Experiment gives unstrained Sr3P2O8 (R-3m) a volume of 12.76 Å³/atom (diffraction). LAK gives α-Sr3P2O8 (+1% uniaxial strain along [11-20]) a V/N of 13.0 Å³/atom.
vdW-DF-cx predicts that NaAg2 (Fd-3m) has a near-Fermi-level density of states (DOS, window half-width ≈ 0.2 eV) of 0.273 states/eV per atom.
MACE-MPA-0 (machine-learned potential) gives K2TaBiO6 (Amm2) a bulk modulus B0 of 85 GPa.
PBE0@PBE gives GeSiO4 (I-4) (-3% uniaxial strain along [100], other dimensions held) a computed lowest direct band-gap energy E_dir of 7.412 eV.
DFT (PBE) gives ZrTaCN (R3m) (+4.5% biaxial strain in the (0001) plane) a length of lattice vector a of 3.353 angstrom, a unit cell dimension c of 15.31 angstrom, a theoretical density of 9.965 g/cm^3, a mean NN distance of 2.291 angstrom, a d_min(Zr–first shell) of 2.341 angstrom and a distance from zirconium to the furthest atom in its first coordination sphere of 2.370 angstrom.
hybrid DFT (HSE06) predicts that Ca3ZnF8 (Cmmm) (-3.6% biaxial strain in the (100) plane) has a computed Eg of 8.13 eV.
DFT (r2SCAN) predicts that IrPt2NiGe2 (P-4m2) has a near-Fermi-level density of states (DOS, window half-width ≈ 0.2 eV) of 0.360 states/eV per atom.
DFT (PBEsol) gives MoRu (P4/mmm) a V/N of 14.3 Å³/atom.